Benchmark for Cu3In2(PO4)4 (P21/c)

### Volume
| source | value | notes |
|---|---|---|
| r²SCAN | 11.85 Å³/atom | calculated |
| r²SCAN+U | 11.84 Å³/atom | calculated |
| experiment | 11.76 Å³/atom | diffraction |

### Density
| source | value | notes |
|---|---|---|
| r²SCAN+U | 4.49 g/cm³ | calculated |
| r²SCAN | 4.49 g/cm³ | calculated |
| experiment | 4.519 g/cm³ | monoclinic, calculated from X-ray cell |